Calculated properties

Hf₂SrBaO₆ [#123] was studied in mBJ, where its computed smallest direct gap equals 5.494 eV.

HfWO5 [I4mm] was studied in HSE06@PBE, where its computed smallest direct gap equals 3.279 eV.

Within r²SCAN+D3(BJ), In5Ga3Se8 [P3m1] is found to have a computed smallest direct gap of 0.795 eV.

Within GGA-PBEsol, ordered Sc₀.₂₅In₀.₇₅N [#156] (ε_biax = -1.6% in the (0001) plane) is found to have a computed smallest direct gap of 0.567 eV.

ZrAl₂BaO₆ [#123] was studied in HSE06@PBE, where its computed smallest direct gap equals 4.081 eV.

Within PBEsol+U, SnTiBa₂O₆ [#123] is found to have a computed smallest direct gap of 1.856 eV.

Within r²SCAN+rVV10, tungstenite (tungsten disulfide) [#194] is found to have a computed smallest direct gap of 1.909 eV. When WS2 (P63/mmc) is measured, the smallest direct gap is 1.97 eV (roughly, as the A exciton's energy, at an unstated temperature, by spectroscopic ellipsometry, on exfoliated multilayer flakes).

Within HSE, Cd₃ZnBe₂SSe₅ [#156] is found to have a computed smallest direct gap of 1.669 eV.

Within HSE, silver cobalt oxide (AgCoO₂) [#166] (+1.5% shear, axes [0001] and [112̄0]) is found to have a computed smallest direct gap of 3.455 eV.

Within HSE, boron nitride (BN) [#42] (ε = +2.4% along [100], all other strain components zero) is found to have a computed smallest direct gap of 5.826 eV. As measured, BN (hexagonal (h-BN), P63/mmc) has a smallest direct gap of 6.45 eV (film, doped, 300 K, photocurrent excitation spectroscopy).

Within GGA-PBEsol, InAlSc₈N₁₀ [#83] (+4.5% shear, axes [110] and [001]) is found to have a computed smallest direct gap of 0.401 eV.

Within HSE, ordered Hf₀.₅Zr₀.₅S₂ [#164] (ε_biax = +3% in the (0001) plane) is found to have a computed smallest direct gap of 2.088 eV.

A 2D sheet of PtSSe (ε_biax = +1.6% in plane) was studied in GFN1-xTB (tight binding), where its computed smallest direct gap equals 1.260 eV.

Within GGA-PBE, ordered AlP₀.₅Sb₀.₅ [#115] (ε = +2.4% along [100], all other strain components zero) is found to have a computed smallest direct gap of 0.524 eV.

Within GW (G0W0 from PBEsol), tetragonal silicon disulfide is found to have a computed smallest direct gap of 4.087 eV.

ordered ZnS₀.₇₅Te₀.₂₅ [#156] was studied in HSE, where its computed smallest direct gap equals 1.296 eV.

Within GGA-PBE, hexagonal WO3 [P6/mmm] (at 5 GPa) is found to have a computed smallest direct gap of 1.488 eV. Experimentally, WO3 (P21/c) at ambient pressure has a smallest direct gap of 3.5 eV (direct optical gap, photoelectrochemical).

Within PBE0@PBE, SnHfSi₂O₈ [#119] (ε_biax = -1% in the (001) plane) is found to have a computed smallest direct gap of 5.663 eV.

trigonal Se [P3221] was studied in GLLB-SC, where its computed smallest direct gap equals 1.691 eV. Experiment gives it a smallest direct gap of 1.95 eV (at an unstated temperature).

Within HSE06@PBE, a sheet of CdSeMoO6 (+1% biaxial strain in its plane) is found to have a computed smallest direct gap of 5.070 eV.

Within HSE06@PBE, ordered Cd₀.₅Hg₀.₅Br₂ [#115] is found to have a computed smallest direct gap of 2.785 eV.

Within HSE06@PBE, ordered Al₀.₇₅In₀.₂₅N [#186] (ε_biax = +3% in the (0001) plane) is found to have a computed smallest direct gap of 3.533 eV.

Within PBE+U, TiZrBa₂O₆ [#123] (ε_biax = -2.4% in the (100) plane) is found to have a computed smallest direct gap of 2.694 eV.

ZrHf₂SiO₈ [#8] was studied in HSE, where its computed smallest direct gap equals 5.415 eV.